Calculated properties

H2YGaO4 [Pm] by GW (G0W0@PBE) → calculated band gap 5.0 eV
BaScGeSi [Amm2], (010) surface, 8.5 Å film by MACE-MPA-0 (machine-learned potential) → surface energy 0.9 J/m2
B1 CaO by PBE → volume 14 Å³/atom [experiment: volume = 13.95 Å³/atom (298 K, diffraction)]
Ga2CO [R3m] by SevenNet-l3i5 (machine-learned potential) → volume 13 Å³/atom
Hf2Ti3N5 [Immm], (001) surface, 15.3 Å film by PBEsol → mean distance to the nearest neighbour 2.120 Å, distance between the film's outermost nuclei 13.55 Å, shortest distance between two atoms 2.075 Å
(11-20)-oriented β-Zr2N2S surface, film thickness 3.6 Å by r2SCAN → calculated band gap 1.3 eV [experiment: Zr2N2S (P63/mmc): optical gap = 2.9 eV (film, nanostructure, 99 nm, ellipsometry)]
1T-HfS2, 2D sheet, 1L by HSE06@PBE → calculated band gap 2.1 eV [experiment: bulk HfS2 (P-3m1): band gap = 1.9 eV]
Zr3Tl [Pm-3n], Bi-for-Tl substitution (Bi_Tl), 1/8 substitution by PBEsol → substitution energy -0.2 eV
Tl2ZnI4 [P21] by AM05 → formation energy -0.9 eV/atom
LaB2C2 [P4/mbm] by PBE → formation energy -0.5 eV/atom
half-Heusler TiPtGe [F-43m], (110) surface, 8.5 Å film by PBE → surface energy 1.9 J/m2
CrBr2Cl, 2D sheet by PBEsol → formation energy -1.0 eV/atom
ZrTiSi4 [Pmmn] by PET-MAD-S 1.6 (machine-learned potential) → formation energy -0.6 eV/atom
(010)-oriented CoNiGe2 surface [Pmn21], film thickness 10.7 Å by LDA → density of states within about 0.2 eV of the Fermi level 0.844 states/eV per atom
PbMgSeTe [R3m], neutral Te-on-Pb antisite, 28-atom cell, from the pure elements by r2SCAN → formation energy 2.2 eV
Li4AlGa3O8 [C2] by PBE (remark: doubtful) → hole mass (harmonic mean over directions) 2.250 m_e
(11-20)-oriented ZnSnN2 surface [R3m], film thickness 3.4 Å by PET-OMat-S (machine-learned potential) → surface energy 1.0 J/m2
CrB-type BaPb by AM05 → formation energy -0.7 eV/atom [experiment: formation enthalpy = -36 kcal/mol (298 K)]
W3Mo2 [I4/mmm] by PBEsol (remark: doubtful) → density of states within about 0.4 eV of the Fermi level 0.528 states/eV per atom
Y2TaNbO8 [C2], Hf-for-Y substitution (Hf_Y) (site 2 of 2), 1/4 substitution by r2SCAN → net spin moment of the cell 1 μB, largest spin moment on one atom 0.392 μB
NbMo3N4 [P-6m2], neutral Mo vacancy (V_Mo) (site 2 of 2), supercell size: 32 atoms by PBEsol → density of states within about 0.4 eV of the Fermi level 0.357 states/eV per atom
AgTlTe [Pnma] by HSE06@PBE → calculated band gap 1.1 eV
Sn3GeSi8 [Cm], neutral antisite Ge on the Sn sublattice (Ge_Sn) (site 2 of 3), 36-atom supercell, referenced to the pure elements by SCAN (remark: doubtful: it includes the strain energy of another functional's geometry) → formation energy -0.5 eV
ZrNbFe4 [F-43m] by PBE → lattice constant a 6.913 Å
orthorhombic tridymite (SiO2) [C2221] by PBEsol → volume 15 Å³/atom [experiment: volume = 15.08 Å³/atom (diffraction)]
TaRhTe3S, 2D sheet by PBE → calculated band gap 0.0 eV
ScVSi4, thin film exposing the (110) face, approximately 8 Å thick, indexed in the ordered unit cell, with Y on the outermost Sc sites by LDA (remark: doubtful: the cells may differ in a second way, such as a distortion that only some of them made, so their differences needn't come from the stated change) → work function 4.2 eV
Cs2LiVS4 [Fddd], (100) surface, 4.4 Å film by revPBE (remark: doubtful: it includes the strain energy of another functional's geometry) → surface energy 0.7 J/m2
WAlN2 [P3m1] by r2SCAN → calculated band gap 0.0 eV
LaC2, thin film exposing the (001) face, around 13 angstroms thick, outermost carbon swapped out for silicon by PBE → density of states within about 0.2 eV of the Fermi level 0.391 states/eV per atom
Ba2Mg3Hf2Co2 [P2/m] by PBE → density 6.024 g/cm³, mean distance to the nearest neighbour 2.825 Å, lattice constant a 8.191 Å, lattice constant b 3.703 Å, lattice constant c 8.248 Å, β of the conventional cell 115.0 °
δ-GaSe [P63mc], sheet, 2 layers by PBE+D3(BJ) → ionization potential 5.5 eV [experiment: GaSe (phase not stated): ionisation energy = 5.4 eV]